GeMg₂O₆Si (space group R3); DFT (LDA) (remark: without LO-TO splitting); highest zone-center phonon frequency: 748 cm-1
AlAsGaSb (space group R3m); DFT (PBE); volume: 27 Å³/atom
SbTeV₂ (space group P-6m2); DFT (PBEsol) (remark: not the ground state); calculated band gap: 0.0 eV
TaW (space group R-3m); DFT (PBE); formation energy: -0.1 eV/atom
Ni₂ReZn (space group Pmmm), with the lattice vectors of MnNi₂Zn; DFT (LDA); calculated band gap: 0.0 eV
CrN₃Ti₂ (space group C2/m); PW91; density of states within about 0.4 eV of the Fermi level: 0.475 states/eV per atom; spin polarisation near the Fermi level: -7.88 %; largest spin moment on one atom: 1.655 μB
rutile tin(IV) oxide (space group P4₂/mnm); vdW-DF; volume: 13 Å³/atom; vs experimental value: volume 11.92 Å³/atom (diffraction)
AlAs₃BIn (space group Imm2); hybrid DFT (HSE06); calculated band gap: 0.9 eV
AlCd₂In₃O₈ (space group R-3m), (0001) in-plane biaxial strain of +3.6%, no out-of-plane cell relaxation; DFT (PBE) (remark: doubtful); hole mass (harmonic mean over directions): 1.815 m_e; energy relative to the unstrained cell: 31.10 meV/atom
NbS₄W (space group P-6m2), under biaxial strain of +1% in the (0001) plane; DFT (PBE); calculated band gap: 0.0 eV
GaO₃Sc (space group C2/m); MACE-MPA-0 (machine-learned potential); volume: 12 Å³/atom
wurtzite zinc telluride (space group P6₃mc); DFT (LDA); formation energy: -0.4 eV/atom; vs experimental value: ZnTe (zincblende, F-43m): formation enthalpy -120.5 kJ/mol (298 K)
MgO₆Sc₂Si (space group P-6m2), 3 GPa; PBE+rVV10L; volume: 11 Å³/atom
ZrGe2SiO8 (space group Imm2), at 4 GPa; DFT (r2SCAN); volume: 10 Å³/atom
Al₄AsBa₂P₃ (space group P2₁); PET-OMat-S (machine-learned potential); volume: 25 Å³/atom
Cd2ZnS3 (space group C2); DFT (PBEsol); volume: 23 Å³/atom